First-principles data

DFT (LDA) run on cubic Bi4GaIn3 [P-43m] finished: mean atomic volume = 35.2 Å^3/atom
DFT-PBEsol run on trigonal W3K2O9 [P-3m1] finished: mean atomic volume = 12.6 Å^3/atom
DFT-r2SCAN run on tetragonal Ga2O3 [P-4m2] finished: mean atomic volume = 11.2 Å^3/atom; vs experiment: Ga2O3 (C2/m): volume 10.44 Å³/atom (273 K, diffraction)
MACE-MPA-0+D3(BJ) (machine-learned potential) run on MgZnSe2 [P63mc] finished: mean atomic volume = 24.5 Å^3/atom
PET-MAD-S 1.6 (machine-learned potential) run on Sc6InN7 [R-3m] finished: mean atomic volume = 11.4 Å^3/atom
PBE+U run on monoclinic SnCo2O5 [C2/c] finished: mean atomic volume = 11.2 Å^3/atom
rev-vdW-DF2 run on monoclinic HfSSe [C2/m] finished: mean atomic volume = 23.7 Å^3/atom
DFT-PBE run on orthorhombic ZnMg3O4 [Cmmm] finished: mean atomic volume = 9.9 Å^3/atom
rigid-ion Morse (force field) run on ilmenite TiCoO3 finished: mean atomic volume = 10.6 Å^3/atom; vs experiment: volume 10.27 Å³/atom (diffraction)
DFT-PBE run on rock-salt AgF [Fm-3m], (001) in-plane biaxial strain of +2.25% finished: mean atomic volume = 16.0 Å^3/atom; vs experiment: unstrained AgF (Fm-3m): volume 14.89 Å³/atom (diffraction)
DFT-PBEsol run on orthorhombic PbCdSSe [Pmm2] finished: mean atomic volume = 31.2 Å^3/atom
DFT-PBEsol run on monoclinic Hg2Cd2Se3Te [Pm] finished: mean atomic volume = 29.9 Å^3/atom
DFT-PBE run on Sn2PbSi [R3m] finished: mean atomic volume = 33.9 Å^3/atom
SevenNet-0+D3(BJ) (machine-learned potential) run on trigonal AlInPAs [P3m1], (0001) in-plane biaxial strain of -0.5% finished: mean atomic volume = 23.9 Å^3/atom
DFT-PBE run on tetragonal WAs [I4_1md] finished: mean atomic volume = 16.5 Å^3/atom
CHGNet 0.3.0 (machine-learned potential) run on tetragonal Bi4AlCdSr2 [I-4m2], (001) in-plane biaxial strain of -3% (remark: doubtful: it relaxed to a cell whose proportions differ from the given one's by over 8%) finished: mean atomic volume = 31.1 Å^3/atom
DFT-r2SCAN run on V3Sb2 [R-3m], +1% biaxial strain in the (0001) plane finished: mean atomic volume = 18.1 Å^3/atom
DFT-PBEsol run on MgCdZnO3 [P1], P1 order with 69% unlike pairs finished: mean atomic volume = 13.2 Å^3/atom
DFT-PBE run on dolomite-type SrB2SnO6 finished: mean atomic volume = 12.2 Å^3/atom; vs experiment: volume 11.82 Å³/atom (diffraction)
rev-vdW-DF2 run on rhombohedral MoSTe [R3m] finished: mean atomic volume = 21.7 Å^3/atom
PBE+D3 run on rhombohedral Sb2Se3 [R-3m] finished: mean atomic volume = 27.3 Å^3/atom; vs experiment: Sb2Se3 (Pnma): volume 27.09 Å³/atom (diffraction)
PBE+D3(BJ)-ATM run on hexagonal PtIr3Cu6 [P-6m2], 2 GPa finished: mean atomic volume = 12.9 Å^3/atom
GFN1-xTB (tight binding) run on monoclinic Mo2W2SSe7 [Pm], (001) in-plane biaxial strain of +1.5% (remark: doubtful: it relaxed to a cell whose proportions differ from the given one's by over 8%) finished: mean atomic volume = 19.6 Å^3/atom
MACE-MPA-0 (machine-learned potential) run on monoclinic NbTaK2O6 [C2] finished: mean atomic volume = 16.6 Å^3/atom